| formula | symmetry | case | experiment | method | remark | result |
|---|---|---|---|---|---|---|
| V5Tl | Cmmm | - | - | PET-MAD-S 1.6 (machine-learned potential) | - | Hill-averaged shear modulus G$_{H}$ 49.93 GPa; Hill-averaged Young's modulus 135.2 GPa; Voigt-Reuss-Hill Poisson ratio ν$_{VRH}$ 0.354; isotropic aggregate V$_{P}$ 5.072 km s⁻¹; isotropic aggregate V$_{S}$ 2.413 km s⁻¹; Debye characteristic temperature from elastic data 329.0 K |
| silicon disulfide (SiS$_{2}$) | Pa$\bar{3}$ | - | - | rev-vdW-DF2 | - | reflectance (589 nm) 42.94 %; refractive index at 589 nm 3.875; extinction coefficient k at 589 nm 1.843; refractive index at 193 nm 2.094; extinction coefficient k at 193 nm 2.752 |
| La2Fe17 | R-3m | - | - | HSE | - | computed electronic band gap 0.0 eV |
| PdPt$_{2}$AsTe | P2$_{1}$/m | in the PdNi$_{2}$AsTe lattice | - | SG4 | - | DOS within ~0.2 eV of E$_{F}$ 0.515 states/eV per atom |
| CaTe$_{2}$O$_{5}$ | C2/c | - | - | DFT-LDA | - | conduction-band effective mass 0.89 m0 |
| gold monosulfide (AuS) | P2$_{1}$/c | - | - | HSE06+D3(BJ) | - | computed electronic band gap 0.8 eV |
| La3LuIn4 | P4/mmm | - | - | HSE | - | computed electronic band gap 0.0 eV |
| CuGe$_{2}$As$_{3}$ | Cc | under 1.5 GPa pressure | - | GGA-PBEsol | - | computed electronic band gap 0.0 eV |
| C$_{6}$H$_{8}$Te$_{4}$ | P1 | under 4 GPa pressure | - | r2SCAN+D3(BJ) | - | density 4.292 g/cm3; average distance from each atom to its closest neighbor 1.346 Å; d$_{avg}$ (Te site to first-shell neighbours) 1.930 Å |
| C2H6N4Se2 | P21/c | - | - | HSE06+D3 | without LO-TO splitting | highest phonon wavenumber at q = 0 (without LO–TO splitting) 3453 cm-1 |
| Pb5GeO8 | P-1 | - | - | rev-vdW-DF2 | doubtful | directionally averaged hole effective mass (harmonic mean) 1.922 m0 |
| epsilon carbide (Fe$_{3}$C) | - | - | Fe3C (Pnma): band gap 0 eV (a metal, no gap) | MS0 | - | computed electronic band gap 0.0 eV |
| BaCu$_{2}$FeS$_{4}$ | I$\bar{4}$2m | - | - | r²SCAN | - | density 4.441 g/cm3; average distance from each atom to its closest neighbor 2.392 Å; lattice constant a 6.321 Å; c-axis lattice parameter 8.393 Å; ⟨d⟩ from the Fe site to its 4 NNs 2.258 Å |
| HfSe | P6$_{3}$/mmc | - | - | r²SCAN | - | DOS within ~0.2 eV of E$_{F}$ 0.266 states/eV per atom; average Fermi velocity 5.328 10⁵ m/s |
| C15 NbCo$_{2}$ | Fd$\bar{3}$m | -1.2% [111] uniaxial strain | unstrained NbCo2 (Fd-3m): volume 12.95 Å³/atom (diffraction) | r²SCAN | - | volume per atom 12 Å^3/atom |
| cadmoselite (cadmium selenide) | - | under +2.25% shear between [11$\bar{2}$0] and [0001] | unstrained CdSe (P63mc): hole mass 0.6 m_e (density-of-states) | PBEsol+D3(BJ) | - | directionally averaged hole effective mass (harmonic mean) 0.201 m0; ΔE vs. the undeformed cell 0.432 meV atom⁻¹; shear stress τ 0.223 GPa |
| MnFe$_{2}$Ni | P4/mmm | biaxial ε$_{∥}$ = +0.8%, (001) plane | - | r²SCAN | doubtful | volume per atom 12 Å^3/atom |
| ruthenium tetroxide (RuO$_{4}$) | C2/c | - | - | MN12-SX | - | computed electronic band gap 3.7 eV |
| ordered AlP$_{0.4}$As$_{0.6}$ | I$\bar{4}$m2 | under 2 GPa pressure | - | HSE | - | computed lowest direct band-gap energy E$_{dir}$ 2.234 eV; median energy of optical excitations 5.641 eV |
| CoPt$_{3}$GeSi$_{3}$ | Pm | under biaxial strain of -2.4% in the (010) plane, other dimensions fixed | - | r²SCAN | - | average distance from each atom to its closest neighbor 2.336 Å; distance from cobalt to the closest atom in its first coordination shell 2.296 Å; longest Co–X distance (X = first-shell neighbor) 2.916 Å |
| TiV2C2 | Immm | - | - | GGA-PBEsol | - | lowest optical phonon frequency at Γ (imaginary shown as negative) 223.5 cm-1 |
| CuC2N3 | Cmcm | - | - | DD-RSH-CAM | - | computed electronic band gap 4.6 eV |
| niobium diselenide (NbSe$_{2}$) | P6$_{3}$/mmc | - | NbSe2 (P-6m2): volume 22.24 Å³/atom (diffraction) | rev-vdW-DF2 | - | volume per atom 21 Å^3/atom |
| SrAu$_{3}$Ni$_{2}$ | P6/mmm | - | - | r2SCAN+rVV10 | - | computed electronic band gap 0.0 eV |